Computed values

| crystal | space group | case | observed | functional | remark | result |
|---|---|---|---|---|---|---|
| CaNdNiTaO6 | Pc, monoclinic | - | - | PBE0 | 4f moments left out | largest atomic moment 1.72 μB; magnetisation 0.00 T; lead of parallel spins over the best other order -5 meV per magnetic atom |
| (111) HfRuTe surface | F-43m, cubic | - | - | DFT-r2SCAN | may be polar | surface energy 1.59 J/m² |
| AgAl3As2S2 | Pmc21, orthorhombic | carriers: holes | - | HSE06 with spin-orbit coupling where it matters, averaged at 300 K, over all directions | - | mean hole mass in HSE06 0.50 mₑ |
| CuInUS3 | Cmcm | - | - | DFT-HSE06 | - | calculated band gap 1.74 eV |
| (001) W7ReSi4 surface | P4/mmm, tetragonal | - | - | DFT-r2SCAN | on the second side of (001), nearest to Si | barrier to splitting adsorbed H2O in r2SCAN 0.12 eV; transition-state energy for splitting H2O in r2SCAN -0.53 eV |
| BiO2 | Pbcn, orthorhombic | - | - | DFT-r2SCAN | - | energy of formation -1.10 eV per atom |
| YCuTe2 | P-3m1, trigonal | - | YCuTe2 (low-temperature trigonal, P-3m1): band gap = 0.6 eV (ceramic) | DD-r2SCANH with spin-orbit coupling | - | calculated band gap 1.41 eV |
| Zn5InGaO8 | P21/m, monoclinic | - | - | DFT-r2SCAN | - | shear modulus 49 GPa; Young's modulus 132 GPa |
| HfTi3Si4 | Pm | - | - | DFT-r2SCAN | - | energy of formation -0.80 eV per atom |
| Li12Mo5O20(AsO4) | P1, triclinic | - | - | DFT-r2SCAN | the magnetic order is undecided | largest atomic moment 0.50 μB; magnetisation 0.02 T; lead of parallel spins over the best other order 0.0 meV per magnetic atom |
| Hf3C2Sb2 | R-3m, rhombohedral | - | - | DFT-r2SCAN | - | bulk modulus 56 GPa |
| Sc3Mg2Zr2Nb4Al9 | R3m, rhombohedral | - | - | DFT-r2SCAN | - | bulk modulus 111 GPa |